Simulation summary

Within r²SCAN+U, BiInO3 [R3c, #161] is found to have a volume of 14 Å^3/atom. Experimentally, BiInO3 (Pna21) has a volume of 13.99 Å³/atom (diffraction).

Within r2SCAN, olivine-type Ca2SiSe4 is found to have a volume of 28 Å^3/atom.

Li2CoTiO4 [P2/m] was studied in r²SCAN+U, where its volume equals 9 Å^3/atom.

MnP2O5F2 [C2, #5] was studied in r²SCAN+U, where its volume equals 16 Å^3/atom.

Within r2SCAN, KNa2CuC4 [R-3m, #166] is found to have a volume of 20 Å^3/atom.

CaNi3In2 [P6/mmm] was studied in r2SCAN, where its volume equals 17 Å^3/atom.

Ba2MnVO6 [I4/mmm, #139] was studied in r²SCAN+U, where its volume equals 13 Å^3/atom.

Li4Mn5O12 [C2] was studied in r²SCAN+U, where its volume equals 9 Å^3/atom.

Within r2SCAN, Ni4BP [Pmc21] is found to have a volume of 10 Å^3/atom.

Within r2SCAN, LiZnAl4Sb5 [I-4, #82] is found to have a volume of 27 Å^3/atom.

Within r2SCAN, Pd3Sb [I4/mmm, #139] is found to have a volume of 16 Å^3/atom.

Within LAK, NaZnP [P4/nmm, #129] is found to have a volume of 19 Å^3/atom.